crystal & symmetry & case & theory & result & experiment \\
\hline
Ba2CaSnH8 & P4mm & - & PBE+D3(BJ) & calculated band gap 0.00 eV & - \\
Te & C2/m & - & PBE+D3(BJ) & density of states within about 0.4 eV of the Fermi level 0.536 states/eV per atom; energy relative to the P3121 structure 23.71 meV/atom & - \\
Hf2ZrTiO8 & P-42m & +1.5% biaxial strain in the (001) plane & GLLB-SC & calculated smallest direct gap 5.787 eV & - \\
Hf2Ti5N7 & C2/m & C2/m order with 43% unlike pairs & DFT (PBE) & volume 10.3 Å³/atom & - \\
TaNb3CP3 & R3m & - & MACE-MPA-0 (machine-learned potential) & lowest optical phonon at the zone centre (negative if imaginary) 46.64 cm⁻¹ & - \\
BaY2HfO6 & R32 & - & MACE-MPA-0 (machine-learned potential) & energy of formation -3.25 eV/atom & - \\
SrSbNO2 & I4/mcm & - & DFT (PBEsol) & lattice constant a 5.695 Å; lattice constant c 8.042 Å; density 6.504 g/cm³; mean distance to the nearest neighbour 2.141 Å & - \\
Si11C & Cm & - & DFT (PBEsol) & density of states within about 0.4 eV of the Fermi level 0.091 states/eV per atom & - \\
Ni4SiGe3 & Pm & -1% uniaxial strain along [010] & DFT (PBEsol) & volume 12.8 Å³/atom & - \\
2H β-gallium selenide & - & - & r²SCAN+D3(BJ)-ATM & bulk modulus 30 GPa & GaSe (P-6m2): bulk modulus = 28.6 GPa (the Reuss average, which is a lower bound, from measured elastic constants) \\
zinc telluride & - & +2% biaxial strain in the (001) plane, other dimensions held & HSE06@PBE & calculated band gap 1.66 eV & unstrained ZnTe (cubic, F-43m): band gap = 2.2 eV (298 K) \\
Li2AgAl & F-43m & - & DFT (PBE) & volume 15.7 Å³/atom & volume = 16.00 Å³/atom (diffraction) \\
TaCr3Si4 & R3 & +1% uniaxial strain along [0001] & PET-OMat-S (machine-learned potential) & energy relative to the unstrained cell 1.141 meV/atom; uniaxial stress, positive in tension 2.691 GPa & - \\
TaNbS8 & P422 & - & DFT (PBEsol) & density of states at the Fermi level 0.211 states/eV per atom; shear modulus (Hill average) 55.53 GPa; Young's modulus (Hill average) 133.3 GPa; elastic constant C11 173.7 GPa; elastic constant C12 34.63 GPa; elastic constant C13 18.70 GPa & - \\
MgZnSc4O8 & F-43m & +2.4% uniaxial strain along [001] & SevenNet-l3i5 (machine-learned potential) & volume 12.3 Å³/atom & - \\
CrWO2 & P-6 & - & DFT (PBE) & energy of formation -0.76 eV/atom & - \\